[PBE+D3] SnSi5C6 in P3m1, -1.6% biaxial strain in the (0001) plane: conduction-band effective mass = 0.48 m_0
[DFT-PBEsol] ordered Hf0.25Zr0.75O2 in I-42m, +0.5% uniaxial strain along [110]: mean transverse strain ε_trans = -0.171 %
[PET-MAD-S 1.6 (machine-learned potential)] Hf2Ti6CN3 in C2/m: mean atomic volume = 13 Å3/atom
[DFT-PBE] cubic perovskite CsCaCl3 in Pm-3m: compression modulus = 24 GPa; vs observed: bulk modulus = 25.3 GPa (cubic perovskite, 290 K, high-pressure neutron powder diffraction)
[DFT (r2SCAN)] LaTaN2O in Fmmm, -2% uniaxial strain along [010]: conduction-band effective mass = 0.38 m_0
[MACE-MPA-0 (machine-learned potential)] GdAu3Al7 in R-3c: ΔH_f = -0.5 eV/atom
[hybrid DFT (HSE06)] Pb3ZrTi2O9 in P4mm: calculated bandgap = 2.9 eV
[DFT-PBE] MoP in P-6m2, -1.2% biaxial strain in the (0001) plane: DOS within ~0.2 eV of E_F = 0.380 states/eV per atom, average Fermi velocity = 6.319 10⁵ m/s, ΔE vs. the undeformed cell = 5.245 meV per atom, avg. in-plane stress (+ = tension) = -4.641 GPa
[HSE06@PBE] YInF6 in P4/mmm: calculated bandgap = 6.7 eV
[DFT-PBEsol] CaZn2P2 in P-3m1, +1% biaxial strain in the (0001) plane (remark: doubtful): static k value = 19
[PW91] ordered Zr0.5Ti0.5N in P4/mmm, -1.2% biaxial strain in the (001) plane: DOS within ~0.2 eV of E_F = 0.418 states/eV per atom, average Fermi velocity = 7.149 10⁵ m/s
[DFT (r2SCAN)] beta-NaS in P63/mmc: mean atomic volume = 22 Å3/atom; vs observed: NaS (R-3m): volume = 26.23 Å³/atom (diffraction)
[DFT-PBE] SrPbSn2O6 in I-42m, -0.5% uniaxial strain along [110]: mean transverse strain ε_trans = 0.130 %
[PBE+D3(BJ)] GaB3N3P in Pmm2: calculated lowest direct bandgap = 1.531 eV
[DFT-PBE] ordered Cd0.5Zn0.5O in P3m1, -1% biaxial strain in the (0001) plane (remark: without LO-TO splitting): top zone-centre optical mode = 517 cm^-1
[PET-OMat-S (machine-learned potential)] LaSc in P4/mmm: lowest ω_opt(Γ) (< 0 if imaginary) = 150.2 cm^-1